First-principles data

Task: estimate the MVS result for MgZn2HgSTe3 [Pm].
Answer: theoretical smallest direct gap 1.568 eV

Q: What does DFT (PBEsol) give for Ga2Al2AsSb3 [C2, no. 5]?
A: The theoretical smallest direct gap is 0.629 eV.

Task: estimate the DFT (PBEsol) result for Cd3Hg2ZnTe6 [P3m1, no. 156] (+1.6% biaxial strain in the (0001) plane) (remark: doubtful: the gap is so narrow that the bands may be crossed or inverted).
Answer: theoretical smallest direct gap 0.053 eV

Q: What does r²SCAN0 give for YLuAl2O6 [P4/mmm]?
A: The theoretical smallest direct gap is 5.915 eV.

Q: What does DD-r²SCANH give for niobium pentoxide (Nb2O5) [C2/m, no. 12] (remark: doubtful: a label or description may not fit the structure that was computed)?
A: The theoretical smallest direct gap is 5.255 eV.
Experimentally, Nb2O5 (orthorhombic, Pbam) has a band gap of 3.5 eV.

Task: estimate the hybrid DFT (HSE06) result for CrRuP [Pnma, no. 62] (at 2.5 GPa).
Answer: theoretical smallest direct gap 0.566 eV, largest spin moment on one atom 3.423 μB and median energy of the optical transitions 2.445 eV

Task: estimate the DD-r²SCANH result for ferroelectric lithium niobate (+4.5% shear strain between [0001] and [11-20]).
Answer: theoretical smallest direct gap 5.583 eV
When unstrained LiNbO3 (R3c) is measured, the smallest direct gap is 4.12 eV (optical absorption).

Q: What does DD-r²SCANH give for NaAu3ZrTe4 [P-42m, no. 111] (-1.2% biaxial strain in the (100) plane)?
A: The theoretical smallest direct gap is 1.437 eV.